Simulation summary

When Nb2O5 (Pmmn) is calculated with rev-vdW-DF2, the calculated band gap is 2.23 eV. When Nb2O5 (phase not stated) is measured, the band gap is 3.4 eV (n-type).
We ran HSEsol on a sheet of VOCl and found that its magnetic moment per atom is 0.67 μB per atom.
When Bi<sub>2</sub>Mg<sub>2</sub>Ca (P-3m1) is calculated with PET-MAD-S 1.6 (machine-learned potential), the volume is 30.4 Å³ per atom. As measured, it has a volume of 29.57 Å³/atom (173 K, diffraction).
When ZnCdSn4O6 (Cm) (-0.75% biaxial strain in the (010) plane) is calculated with PBE, the lattice constant a is 9.824 Å, the cell length b is 5.500 Å, the lattice parameter c is 8.530 Å, the calculated density is 5.865 g/cm3, the ⟨d<sub>NN</sub>⟩ is 2.159 Å and the minimum distance from O to its nearest neighbors is 2.106 Å.
When PtS<sub>2</sub> (P-3m1) (under biaxial strain of +2% in the (0001) plane) is calculated with PET-MAD-S 1.6+D3(BJ) (machine-learned potential) (remark: doubtful: it relaxed to a cell whose proportions differ from the given one's by over 8%), the lowest Γ-point phonon frequency excluding acoustic modes (imaginary reported as negative) is 300.1 cm-1.
We ran PBEsol on Ru<sub>5</sub>NbAl<sub>4</sub> (P4/m) and found that its density of states within about 0.2 eV of the Fermi energy is 0.568 states/eV per atom.
We ran PBEsol on WSiC<sub>2</sub> (R3m) and found that its calculated density is 8.490 g/cm3, its ⟨d<sub>NN</sub>⟩ is 1.927 Å, its lattice constant a is 3.088 Å, its lattice parameter c is 16.76 Å and its avg. NN distance at the W site (4 neighbors) is 2.049 Å.
We ran LDA on MoCr<sub>3</sub>O<sub>12</sub> (I4mm) and found that its volume is 12.7 Å³ per atom.
We ran PBE on NiFeB<sub>2</sub> (Amm2) and found that its density of states within about 0.2 eV of the Fermi energy is 0.383 states/eV per atom, its mean Fermi speed is 3.472 10⁵ m/s, its spin polarization near the Fermi level is 10.09 % and its max. atomic spin moment m<sub>s</sub> is 1.208 μB.
We ran PBE on ordered NaCl<sub>0.5</sub>Br<sub>0.5</sub> (R-3m) (under biaxial strain of -1% in the (10-10) plane) and found that its volume is 24.8 Å³ per atom.
When W<sub>2</sub>MoN<sub>3</sub> (I4/mmm) is calculated with r2SCAN, the volume is 10.3 Å³ per atom.
When hexagonal close-packed Al (under biaxial strain of -2.4% in the (0001) plane) is calculated with PBE, the density of states within about 0.2 eV of the Fermi energy is 0.415 states/eV per atom and the average of the two in-plane principal stresses (tension taken as positive) is -3.321 GPa.
When a free-standing 2D crystal of Bi<sub>2</sub>Te<sub>3</sub> is calculated with LDA, the mean 2D Young's modulus is 54.33 N/m.
We ran PBE on NbSi<sub>5</sub>C<sub>5</sub>Sn (Pm) and found that its density of states within about 0.4 eV of the Fermi energy is 0.189 states/eV per atom.
When MgB<sub>2</sub>ZrO<sub>6</sub> (R-3) (under biaxial strain of -1.5% in the (0001) plane) is calculated with GLLB-SC, the hole effective mass (harmonic mean over directions) is 2.933 mₑ.
We ran r2SCAN on SnTiBa<sub>2</sub>O<sub>6</sub> (Amm2) (remark: doubtful: it includes the strain energy of another functional's geometry) and found that its E<sub>form</sub> is -2.95 eV/atom.
We ran GFN1-xTB (tight binding) on Ni<sub>2</sub>PtCoSi<sub>4</sub> (Pm) (remark: doubtful: it relaxed to a cell whose proportions differ from the given one's by over 8%) and found that its volume is 14.0 Å³ per atom.
When ordered LiTa<sub>0.5</sub>Nb<sub>0.5</sub>O<sub>3</sub> (R-3) (under 4 GPa) is calculated with PBE, the volume is 10.6 Å³ per atom.
When RuPdGe (P4/nmm) is calculated with SevenNet-0 (machine-learned potential), the E<sub>form</sub> is -0.32 eV/atom.
When K2ZnZrO4 (F-43m) (at 6 GPa) is calculated with mBJ, the calculated minimum vertical band gap is 5.087 eV.
When CoNiF4 (Cmmm) is calculated with PBE (remark: doubtful: the run may have ended in a false, metastable or unconverged electronic or spin state), the max. atomic spin moment m<sub>s</sub> is 2.601 μB.
When ordered Ba<sub>0.5</sub>Sr<sub>0.5</sub>HfO<sub>3</sub> (P4/mmm) (under 12 GPa) is calculated with LDA, the volume is 13.0 Å³ per atom.
We ran PBEsol on ordered SrHf<sub>0.5</sub>Ti<sub>0.5</sub>O<sub>3</sub> (P4/mmm) and found that its volume is 12.8 Å³ per atom.
When SnNbCa<sub>2</sub>O<sub>6</sub> (Pmm2) (same cell size and shape as Ca<sub>2</sub>TiSnO<sub>6</sub>) is calculated with PBEsol, the density of states within about 0.2 eV of the Fermi energy is 0.237 states/eV per atom.
When R8 Si (R-3) is calculated with LDA (remark: doubtful), the θ<sub>D</sub>^el is 612.9 K. Measurements on Si (phase not stated) find a Debye temperature of 645 K (listed as high-temperature value).
When Al<sub>4</sub>CuPtIr<sub>2</sub> (Pm) (uniaxial strain ε = -2% along [100]) is calculated with PBE, the lattice constant a is 5.271 Å, the cell length b is 2.896 Å, the lattice parameter c is 7.834 Å, the calculated density is 10.89 g/cm3, the ⟨d<sub>NN</sub>⟩ is 2.580 Å and the minimum distance from Cu to its nearest neighbors is 2.632 Å.
When rock-salt LiCl (Fm-3m) is calculated with GLLB-SC, the electron band mass is 0.49 mₑ.
We ran PBEsol on Te<sub>4</sub>Se<sub>5</sub> (P1) (under biaxial strain of +0.75% in the (100) plane) and found that its lattice constant a is 6.858 Å, its cell length b is 6.934 Å, its lattice parameter c is 6.935 Å, its calculated density is 6.012 g/cm3, its ⟨d<sub>NN</sub>⟩ is 2.607 Å and its minimum distance from Te to its nearest neighbors is 2.655 Å.
When PbRbI<sub>2</sub>Br (Pmmm) (Pmmm initial structure) is calculated with PBEsol, the lattice constant a is 4.497 Å, the cell length b is 5.788 Å, the lattice parameter c is 8.291 Å, the calculated density is 4.820 g/cm3, the ⟨d<sub>NN</sub>⟩ is 3.264 Å and the shortest Pb–X distance (X any atom) is 2.894 Å.
When t-Te ((0001)-plane biaxial strain: +2.4%, cell clamped out of plane) is calculated with r2SCAN+D3(BJ)-ATM, the lowest Γ-point phonon frequency excluding acoustic modes (imaginary reported as negative) is 81.33 cm-1.
When PdCu5Sn2 (Pmm2) is calculated with PBE, the density of states within about 0.2 eV of the Fermi energy is 0.306 states/eV per atom.
When HgGeMgO<sub>3</sub> (Pmm2) (under 12 GPa) is calculated with r2SCAN, the volume is 11.7 Å³ per atom.